Simulation summary

Task: estimate the DFT-LDA result for titanium(IV) oxide (I4_1/amd).
Answer: computed band gap 3.1 eV
Measurements on TiO2 (rutile, P42/mnm) find a band gap of 3.05 eV (approximate).

Q: What does DFT-LDA give for Ti3Sn (Pmmn)?
A: The computed band gap is 0.0 eV.

Task: estimate the WC result for zinc-blende SiGe.
Answer: volume 21 Å³/atom

Task: estimate the optPBE-vdW result for Ti4Fe2IrRh (P4/mmm) ((1,1) superlattice).
Answer: volume 14 Å³/atom

Q: What does RS-DDH give for CaMgPN3 (Cm) (2 + 2 superlattice)?
A: The reflectance at 589 nm is 10.89 %, the refractive index at 589 nm is 1.985, the extinction coefficient at 589 nm is 0.000, the refractive index at 193 nm is 2.574 and the extinction coefficient at 193 nm is 0.323.

Task: estimate the r2SCAN meta-GGA result for HfTiAg2 (P2_1/m) ((4,4) superlattice).
Answer: density of states within about 0.4 eV of the Fermi level 0.545 states/eV per atom

Q: What does r2SCAN+rVV10 give for niobium(IV) sulfide (R-3m)?
A: The density of states within about 0.4 eV of the Fermi level is 0.512 states/eV per atom.

Task: estimate the DFT-LDA result for MnCrB4 (P6/mmm) ((2,2) superlattice) (remark: doubtful).
Answer: energy of formation -0.3 eV/atom

Q: What does DFT (PBEsol) give for Li2MnBr2Cl2 (Cmmm) (1 + 1 superlattice) (remark: doubtful)?
A: The mean electron mass is 2.03 m_e.

Task: estimate the vdW-DF-cx result for HfTiCSi (Pm) (remark: doubtful: it includes the strain energy of another functional's geometry).
Answer: energy of formation -0.8 eV/atom

Q: What does PET-OMat-S (machine-learned potential) give for zinc-blende gallium mononitride (F-43m)?
A: The volume is 12 Å³/atom.
Measurements on GaN (P63mc) find a volume of 11.52 Å³/atom (diffraction).

Q: What does r2SCAN meta-GGA give for Hf2ZrTiSi4 (Pm)?
A: The energy of formation is -0.9 eV/atom.

Q: What does HSE06 hybrid DFT give for Ir4CoPtNi2 (P-4m2) ((1,1) superlattice)?
A: The volume is 13 Å³/atom.

Task: estimate the HSE06 hybrid DFT result for Mg2Zn2SSe3 (P-42_1m) ((2,2) superlattice).
Answer: computed band gap 3.1 eV

Q: What does DFT (PBEsol) give for RbCsKCu3P2 (R-3m) ((2,2) superlattice)?
A: The mean electron mass is 0.43 m_e.

Q: What does DFT (PBEsol) give for Mn2AlIn (P4/mmm)?
A: The net moment is 1.3 μB/atom.

Task: estimate the GFN1-xTB (tight binding) result for 2H-gallium monoarsenide.
Answer: shear modulus (Hill average) 28.91 GPa, Young's modulus (Hill average) 73.67 GPa, elastic constant C11 96.62 GPa, elastic constant C12 36.66 GPa, elastic constant C13 26.48 GPa and elastic constant C33 117.3 GPa
As measured, GaAs (F-43m) has a shear modulus of 46.6 GPa. As measured, GaAs (zincblende, F-43m) has a Young's modulus of 120 GPa.

Q: What does r2SCAN meta-GGA give for Ti4MnCr (Cmmm) ((1,1) superlattice)?
A: The density is 5.565 g/cm³, the mean distance to the nearest neighbour is 2.551 Å, the lattice constant a is 4.272 Å, the lattice constant b is 9.567 Å, the lattice constant c is 4.357 Å and the mean distance from Cr to its 8 nearest neighbours is 2.569 Å.

Q: What does SG4 give for Cs2PdBi2 (Cmcm)?
A: The volume is 40 Å³/atom.

Task: estimate the r2SCAN meta-GGA result for Ag8InSbBi2 (P-4m2) ((2,2) superlattice).
Answer: volume 21 Å³/atom

Task: estimate the HSE06+D3 result for GaBiS (C2/m).
Answer: lattice constant a 12.26 Å, lattice constant b 3.883 Å, lattice constant c 7.525 Å, density 6.183 g/cm³, mean distance to the nearest neighbour 2.470 Å and β of the conventional cell 111.2 °

Q: What does r2SCAN-L give for ZrNb2Cd (P4_2/mmc) (remark: doubtful: it includes the strain energy of another functional's geometry)?
A: The energy of formation is 0.1 eV/atom.

Q: What does DFT-LDA give for LiSeAsS (Pm)?
A: The energy of formation is -0.7 eV/atom.

Q: What does HISS+SOC give for Ba2Sr2AgAuO4F2 (Cm) ((2,2) superlattice)?
A: The computed band gap is 4.2 eV.

Task: estimate the DFT (PBEsol) result for CoPb2 (I4/mcm).
Answer: volume 20 Å³/atom

Q: What does TPSS give for Th2CuAgAs2O2 (P-4m2)?
A: The computed band gap is 0.0 eV.

Q: What does r2SCAN meta-GGA give for AgCuCdSnSe2S2 (P-4) (2 + 2 superlattice)?
A: The volume is 24 Å³/atom.

Task: estimate the PET-OMAD-S (machine-learned potential) result for Ti6HfAl (P-3m1) ((2,2) superlattice).
Answer: energy of formation -0.1 eV/atom

Task: estimate the PET-OMAD-S (machine-learned potential) result for InSnCu2 (P-6m2) (1 + 1 superlattice).
Answer: bulk modulus 84 GPa

Task: estimate the rSCAN result for α-elemental tantalum.
Answer: density of states within about 0.4 eV of the Fermi level 1.301 states/eV per atom

Task: estimate the MS2 result for B4SbAsP2 (Pm) (1 + 1 superlattice).
Answer: hole mass (harmonic mean over directions) 0.342 m_e

Q: What does M05 give for Na2SrCaSb2 (P-4m2) (1 + 1 superlattice)?
A: The computed band gap is 3.4 eV.